Simulation summary

GeIn4Sc5 (P4/mmm) (biaxial ε∥ = -3%, (110) plane) was studied in PET-OMat-S (machine-learned potential), where its E(ε) − E(0) equals 15.28 meV atom⁻¹ and its avg. in-plane stress (+ = tension) equals -3.892 GPa. Al5Pt2Ti3 (P4/mmm) was studied in DFT-PBEsol, where its E_form equals -0.7 eV/atom. Lu3IrO (R-3c) was studied in DFT-r2SCAN, where its crystal density equals 13.03 g/cc, its mean NN distance equals 2.404 Å, its lattice parameter a equals 6.464 Å, its lattice parameter c equals 15.49 Å and its ⟨dNN⟩ (Lu site, 2-fold coordination) equals 2.336 Å. Within r2SCAN+D3(BJ), Bi3Se4 (R-3m) (P = 1.5 GPa) is found to have an average volume per atom of 28 Å3/atom. Measurements on Bi3Se4 (R-3m) at ambient pressure find a volume of 29.67 Å³/atom (diffraction). Within rVV10, C12O12Ru4S4 (I-43m) (P = 4.5 GPa) (remark: without LO-TO splitting) is found to have a top zone-centre optical mode of 2081 1/cm. ReSTe (F-43m) was studied in revM06, where its theoretical band gap Eg equals 1.9 eV. Within DFT-r2SCAN, CoCu5Pt (R3m) (biaxial ε∥ = +1.2%, (0001) plane) is found to have an average DOS within approximately ±0.2 eV of the Fermi level of 0.422 states/eV per atom, a degree of spin polarisation around EF of -25.56 %, a maximum site-projected spin moment of 1.987 μB and an avg. in-plane stress (+ = tension) of 4.273 GPa. Within DFT-r2SCAN, In2GaP2As (Imm2) is found to have a theoretical minimum direct band gap of 0.785 eV. Within DFT-r2SCAN, Mg2HfGeO6 (R3) (+3.6% uniaxial strain along [0001]) is found to have a harmonic mean of the directional hole effective masses of 1.515 m_0, an E(ε) − E(0) of 9.027 meV atom⁻¹ and a longitudinal stress in uniaxial tension (+) or compression (−) of 8.018 GPa. CuMg2S4Sc (I-42m) was studied in DFT (LDA) (remark: doubtful: it includes the strain energy of another functional's geometry), where its E_form equals -1.4 eV/atom. A15 AuV3 was studied in PET-MAD-S 1.6 (machine-learned potential), where its average volume per atom equals 14 Å3/atom. Experimentally, AuV3 (Pm-3m) has a volume of 15.57 Å³/atom (diffraction). Within TM, Sb2SiZn (Pna2_1) is found to have a harmonic mean of the directional hole effective masses of 0.144 m_0.